We ran r2SCAN+U on MnSO4·H2O in C2/c and found that its current spin polarization P (maximized over direction) is 0.00 %, its maximum altermagnetic spin splitting is 0.00 eV, its mean altermagnetic band splitting is 0.000 eV and its energy of the lowest non-altermagnetic order relative to the lowest altermagnetic order is -1.6 meV per magnetic atom. We ran r²SCAN on CeTiGe2 in P21/c and found that its average volume per atom is 20.5 Å³/atom. When orthorhombic Au2AgO4 in Cmmm, No. 65 is calculated with r²SCAN, the average volume per atom is 15.6 Å³/atom. When orthorhombic CaSeO4 in Cmce, No. 64 is calculated with DD-r2SCANH with spin-orbit coupling, the difference between the lowest direct and fundamental band gaps (E_dir − Eg) in DD-r2SCANH is 0.26 eV. When orthorhombic Sc2MgS4 in Cmmm, No. 65 is calculated with r²SCAN, the calculated smallest valence-to-conduction band separation at the same k-point is 0.35 eV. As measured, Sc2MgS4 (Fd-3m) has a band gap of 3.0 eV (powder, 300 K, optical). When orthorhombic Mn3As2 in Ibam, No. 72 is calculated with r2SCAN+rVV10, the net magnetic moment μ is 0.00 μB/atom. As measured, Mn3As2 (C2/m) has a saturation moment per atom of 0.1938 μB (magnetometry). We ran r2SCAN+U on monoclinic W4ThLa2PbO14 in C2/m, No. 12 and found that its net magnetic moment μ is 0.36 μB/atom. We ran r²SCAN on triclinic MoCuO3 in P-1, No. 2 and found that its average volume per atom is 11.5 Å³/atom. We ran r²SCAN on triclinic RuMnMg2N4 in P1, No. 1 and found that its net magnetic moment μ is 0.00 μB/atom. When triclinic GaCu3O3 in P1, No. 1 is calculated with r²SCAN, the density ρ is 6.69 g/cm3, the energy relative to the most stable decomposition products is 33 meV/atom, the E_coh is 4.34 eV/atom and the electronic DOS g(EF) is 0.07 per eV per atom. We ran a learned potential, on a structure that the potential relaxed and DFT didn't on trigonal Zn2YNaS4 in P-3m1, No. 164 and found that its mean atomic volume of the structure optimised with a machine-learned potential and not with DFT is 21.19 Å³/atom, its energy of formation ΔEf from a machine-learned interatomic potential at the geometry optimized with that potential rather than DFT is -1.529 eV/atom and its MLIP energy above competing phases (MLIP-relaxed structure, no DFT relaxation) is 67 meV/atom. We ran r²SCAN on a rhombohedral Zr3O(11-23) slab in R-3m, No. 166 and found that its surface energy per unit area is 1.79 J m⁻². We ran r²SCAN on monoclinic ZrRhAlO5 in P2_1/c, No. 14 and found that its density ρ is 6.00 g/cm3, its energy relative to the most stable decomposition products is 57 meV/atom and its E_coh is 6.29 eV/atom. When Sr2O2(O2) in C2/m is calculated with r²SCAN, the density ρ is 3.90 g/cm3, the energy relative to the most stable decomposition products is 216 meV/atom and the E_coh is 4.37 eV/atom. In experiments on Sr2O2(O2) (I4/mmm), the density is 4.78 g/cm³. We ran PET-MAD, harmonic, on a structure that the potential relaxed and DFT didn't on trigonal WCu3Se5 in P-3, No. 147 and found that its wavenumber of the lowest-lying q = 0 optical phonon computed with an ML potential (negative for an unstable mode) is -8 cm^-1, its highest zone-centre mode wavenumber from an ML force field neglecting LO/TO splitting is 310 cm^-1, its lowest phonon frequency at cell-doubling wavevectors from a machine-learning potential (negative if imaginary) is -7 cm^-1, its wavenumber of the largest imaginary mode from a machine-learned force field (written as negative, 0 if absent) is -8 cm^-1 and its phonon ω_max (MLIP) is 310 cm^-1. When MgCdZnO3 in P4/nmm is calculated with r²SCAN, the average volume per atom is 10.9 Å³/atom. When the (10-11) surface of Zn3GaN3 in R3m is calculated with r²SCAN, the surface energy per unit area is 1.29 J m⁻². When a cubic CuFe3Ti4(110) slab in Im-3m, No. 229 is calculated with r²SCAN, the surface energy per unit area is 2.11 J m⁻². When Li2HfTeO6 in Pnn2 is calculated with HSE06, the calculated energy gap is 5.28 eV. As measured, Li2HfTeO6 (R3) has a band gap of 3.98 eV (powder). When triclinic RuBiAgO4 in P1, No. 1 is calculated with r2SCAN+rVV10, the density ρ is 8.70 g/cm3, the energy relative to the most stable decomposition products is 77 meV/atom, the E_coh is 4.41 eV/atom and the electronic DOS g(EF) is 0.22 per eV per atom. When ZnIn2GeN4 in R3m is calculated with r²SCAN, the density ρ is 7.21 g/cm3, the energy relative to the most stable decomposition products is 231 meV/atom, the E_coh is 3.65 eV/atom and the electronic DOS g(EF) is 0.04 per eV per atom. When CoPd5Se4 in I222 (double counting: fixed, bands: pbesol, kelvin: 600) is calculated with PBEsol+DMFT at 600 K with a fixed double counting, paramagnetic, the band gap of the paramagnetic state from DMFT is 0.0 eV, the ratio of the DMFT effective mass to the band mass is 1.25, the DMFT Sommerfeld coefficient Cel/T per formula unit is 19.5 mJ/(mol K²), the largest long-lived local moment along one axis in paramagnetic DMFT is 0.37 μ_B and the largest instantaneous local magnetic moment along one axis from DMFT is 1.52 μ_B. We ran r2SCAN+rVV10 on La2O2Se in I4/mmm and found that its G-modulus is 32 GPa and its Young's modulus (Y) is 84 GPa. When Ca2Ag2O3 in Cmme (no spin) is calculated with r²SCAN, the average volume per atom is 16.5 Å³/atom. We ran r2SCAN+U on triclinic Mo16YO44 in P1, No. 1 and found that its density ρ is 4.06 g/cm3 and its energy relative to the most stable decomposition products is 3 meV/atom. We ran r2SCAN+rVV10 on triclinic VRuO5 in P-1, No. 2 and found that its largest local moment is 1.00 μ_B and its magnetisation μ0M is 0.00 T. When monoclinic NiCuF8 in C2, No. 5 is calculated with r²SCAN, the largest local moment is 0.53 μ_B, the magnetisation μ0M is 0.10 T and the magnetic energy difference ΔE = E_other − EFM (lowest-energy other order) is 2 meV per magnetic atom. When a rhombohedral Sc2AgNaSe4(0001) slab in R-3m, No. 166 is calculated with r²SCAN (remark: may be polar), the surface energy per unit area is 1.05 J m⁻². When Ru2VO6 in Pc is calculated with r2SCAN+U, the calculated energy gap is 0.09 eV. We ran r²SCAN on hexagonal Ru3TiB2 in P6_3/mcm, No. 193 (remark: the magnetic order is undecided) and found that its largest local moment is 0.28 μ_B, its magnetisation μ0M is 0.03 T, its magnitude of the spin polarisation of the Fermi-level density of states is 8 % and its magnetic energy difference ΔE = E_other − EFM (lowest-energy other order) is 2 meV per magnetic atom. We ran HSE06 on monoclinic Na3Si3N5 in P2_1, No. 4 and found that its net magnetic moment μ is 0.00 μB/atom. When CoMnSe3 in P1 is calculated with r2SCAN+rVV10, the density ρ is 6.28 g/cm3, the energy relative to the most stable decomposition products is 67 meV/atom, the E_coh is 3.83 eV/atom and the electronic DOS g(EF) is 0.11 per eV per atom.